Computed values

According to r2SCAN+rVV10, trigonal AsBInN (P3m1) has a D_calc of 5.525 g/cm3, an avg. NN distance rNN of 2.127 Å, a lattice parameter a of 2.697 Å and a mean bond length between the In site and its 9 nearest neighbours of 2.909 Å. At the GLLB-SC level, trigonal Cd2MgS3 (P3m1) ((0001) biaxial strain, ε∥ = +3.6%, ε⊥ = 0) shows a CBM effective mass of 0.21 m_e. At the HSE06@PBE level, monoclinic Ag3Au2Na3Se4 (Cm) shows a calculated E_gap of 1.29 eV. At the DFT (PBEsol) level, monoclinic Cd2HgMgTe4 (Cm) shows a V/N of 33.9 A^3/atom. At the rev-vdW-DF2 level, SnPb7S2Se6 (Pm) shows a D_calc of 7.666 g/cm3, an avg. NN distance rNN of 2.991 Å, a lattice parameter a of 4.333 Å, a unit-cell parameter b of 4.304 Å, a c of 24.47 Å and a lattice angle β of the conventional cell of 90.01 deg. According to DFT (r2SCAN), BSb (F-43m) has a reciprocal of the direction-averaged inverse hole effective mass of 0.194 m_e. At the PET-OMAD-S (machine-learned potential) level, rock-salt MgO shows a V/N of 9.4 A^3/atom. Measurements on it find a volume of 9.33 Å³/atom (diffraction). According to PET-OMAD-S (machine-learned potential), orthorhombic AgCs4H8In (Cmmm) has a K0 of 11 GPa. At the DFT (PBEsol) level, monoclinic CoFeO2 (P2/m) (-2.25% biaxial strain parallel to (100)) shows a lattice parameter a of 3.192 Å, a unit-cell parameter b of 2.726 Å, a c of 4.087 Å, a D_calc of 6.923 g/cm3, an avg. NN distance rNN of 2.044 Å and a shortest Co–neighbor distance in the first coordination shell of 2.044 Å. According to SevenNet-l3i5+D3(BJ) (machine-learned potential), hexagonal GaInS2 (P-6m2) (fixed InGaSe2 cell) has a stiffness matrix element C11 of 58.33 GPa, a stiffness matrix element C12 of 21.15 GPa, a stiffness matrix element C13 of -0.14 GPa, a stiffness matrix element C33 of -3.98 GPa and a stiffness matrix element C44 of 5.33 GPa. According to DFT (PBEsol), Al2GaP3 (Cc) (+3% biaxial strain in the (001) plane) has a V/N of 21.3 A^3/atom. At the DFT (PBE) level, hexagonal Al2CuNi (P-6m2) (fixed AgCuAl2 cell) shows an avg. NN distance rNN of 2.643 Å and a mean bond length between the Ni site and its 12 nearest neighbours of 2.735 Å.